Nb5Si3 (10-12) surface in P63/mcm by r2SCAN meta-GGA => E_surf 1.98 J m-2
Ho2Te3 (010) surface in Fddd by r2SCAN+rVV10 (remark: 4f levels left out) => VBM depth below vacuum 5.25 eV
TlCl2 in I41/a by HSE06 hybrid DFT => calculated direct gap Eg^dir 3.09 eV, calculated SOC-corrected band gap 2.97 eV
MgIn2GeN4 in I-42m by HSE06 hybrid DFT => calculated direct gap Eg^dir 1.94 eV, calculated SOC-corrected band gap 1.93 eV
AlCo3Mn2 (01-11) surface in P-3m1 by r2SCAN meta-GGA => E_surf 2.19 J m-2
RuSn7Zn8Cu16Se24S8 in P1 by r2SCAN meta-GGA => net magnetization 0.00 Bohr magnetons per atom
CaLaAlO4 in I4mm by r2SCAN meta-GGA => heat of formation -3.47 eV/atom
AuIn32As7P24 in Cmm2, (011) surface by r2SCAN+rVV10 => E_surf 0.98 J m-2
CuRuHf4 in P4/mmm by r2SCAN meta-GGA => heat of formation -0.32 eV/atom
orthorhombic CaHfO3 in Pnma by a search for hops corrected in HSE06 (with a learned potential, which alone relaxed some or all structures) (remark: here with no correction for the supercell's size) => HSE06 hybrid-functional 3D percolation barrier for oxygen vacancy hopping 0.71 eV
Ir3OsLu2 in P63/mmc by r2SCAN meta-GGA => volume per atom 17.3 Å^3/atom
alpha-Co2P2O7 in P21/c by r2SCAN+U => heat of formation -2.13 eV/atom
LaCuSn2 in P4/nmm by r2SCAN meta-GGA => theoretical density 7.18 g/cm³, energy above the convex hull of competing phases 105 meV/atom, cohesion energy 4.08 eV/atom, total density of states (TDOS) at EF 0.60 per eV per atom
V3Ta2C4 in C2/m by DFT-LDA => net magnetization 0.00 Bohr magnetons per atom
Mn2SiO4 olivine by r2SCAN+U+rVV10 => volume per atom 11.5 Å^3/atom [lab value: volume 11.61 Å³/atom (diffraction)]
SiTeS in P-1 by r2SCAN+rVV10 => volume per atom 29.9 Å^3/atom
MnCa48Ge7O64 in Fm-3m by r2SCAN meta-GGA => heat of formation -2.96 eV/atom
Ag3Pt2 in R-3m by r2SCAN meta-GGA => heat of formation -0.07 eV/atom
Cr3Ni in Cmmm by r2SCAN meta-GGA => heat of formation 0.07 eV/atom
SnZnAsP in I212121, H interstitial defect (H_i) by r2SCAN, against HSE06's band edges => donor ionisation energy (EC − ED) 0.17 eV, deepest defect level measured from the nearest band edge 0.17 eV, acceptor ionisation energy (EA − EV) 0.97 eV, H⁺ interstitial formation energy at the valence band edge 0.85 eV
double perovskite Sc2MnNiO6, start: r²SCAN by spin-polarised G0W0 from r2SCAN => energy of the lowest unoccupied d state above the CBM (G0W0 from r2SCAN) 0.00 eV
Mg18Zn17SnSe18S18 in P3m1 by HSEsol => volume per atom 22.7 Å^3/atom
ZrNiTe2 in Cmce by r2SCAN+rVV10 => bulk modulus 37 GPa
ScLa2Si2 (211) surface in P4/mbm by r2SCAN+rVV10 => E_surf 1.28 J m-2
skutterudite Ir2Sn3S3 by r2SCAN meta-GGA => net magnetization 0.00 Bohr magnetons per atom
Pd32Fe31Ti in I4/mmm by r2SCAN meta-GGA => volume per atom 13.7 Å^3/atom
Mn2ZnSe4 in Fd-3m by r2SCANh => volume per atom 21.8 Å^3/atom
GaSc3C in Pm-3m by r2SCAN meta-GGA => heat of formation -0.79 eV/atom
Lu3Si4 in Cmcm by r2SCAN+rVV10 => bulk modulus 90 GPa
AlAgP2S6 (001) surface in C2 by r2SCAN meta-GGA (remark: on (001), next to Al and S) => DFT-r2SCAN transition-state energy for bond cleavage in H2 1.56 eV
ScY2N3 in Immm by r2SCAN meta-GGA => heat of formation -1.97 eV/atom
SbAs3Te6 in P21/m, Cu interstitial defect (Cu_i) by a hydrogen-like model (on r2SCAN+rVV10's band mass) (remark: a hydrogen-like estimate) => donor ionisation energy (EC − ED) 0.00 eV, deepest defect level measured from the nearest band edge 0.00 eV